DFT results

[GGA-PBE] CoAgCu2 (C2/m), +2% biaxial strain in the (001) plane: lattice parameter a = 8.839 Å, b = 2.679 Å, length of lattice vector c = 4.645 Å, density = 9.042 g/cc, average nearest-neighbor distance = 2.595 Å, minimum first-shell coordination distance d_min of Co = 2.585 Å
[GGA-PBEsol] rhombohedral ordered In0.2Ga0.8Sb (R3m): lattice parameter a = 4.383 Å, length of lattice vector c = 53.71 Å, density = 5.589 g/cc, average nearest-neighbor distance = 2.662 Å
[GGA-PBEsol] tetragonal Ca2Cl2CuO2 (I4/mmm): lattice parameter a = 3.842 Å, length of lattice vector c = 14.86 Å, density = 3.735 g/cc, average nearest-neighbor distance = 2.310 Å [experiment: a = 3.868, c = 15.032 Å (single crystal, 293 K, single-crystal X-ray diffraction)]
[GGA-PBEsol] tetragonal CrN2Ta (P4/mmm), +1.5% biaxial strain parallel to (001): lattice parameter a = 3.073 Å, length of lattice vector c = 4.204 Å, density = 10.91 g/cc, average nearest-neighbor distance = 2.102 Å, minimum first-shell coordination distance d_min of N = 2.102 Å, maximum first-shell bond length around nitrogen = 2.173 Å
[GGA-PBEsol] orthorhombic FeMn2Ni3 (Pmmm): lattice parameter a = 2.628 Å, b = 3.327 Å, length of lattice vector c = 7.837 Å, density = 8.285 g/cc, average nearest-neighbor distance = 2.484 Å, minimum first-shell coordination distance d_min of Fe = 2.469 Å
[PBE+U] cubic Al8Eu6SiZn15 (Fm-3m): lattice parameter a = 13.32 Å
[GGA-PBE] trigonal CdSb2Sn (P3m1), at 3 GPa: lattice parameter a = 4.588 Å, length of lattice vector c = 7.435 Å, density = 5.815 g/cc, average nearest-neighbor distance = 2.771 Å, mean bond length between the Sb site and its 4 nearest neighbours = 2.814 Å
[GGA-PBEsol] monoclinic Co2RuSi4Zr (Pm), at 8 GPa: lattice parameter a = 4.341 Å, b = 3.918 Å, length of lattice vector c = 5.975 Å, density = 6.905 g/cc, average nearest-neighbor distance = 2.312 Å, mean bond length between the Ru site and its 6 nearest neighbours = 2.522 Å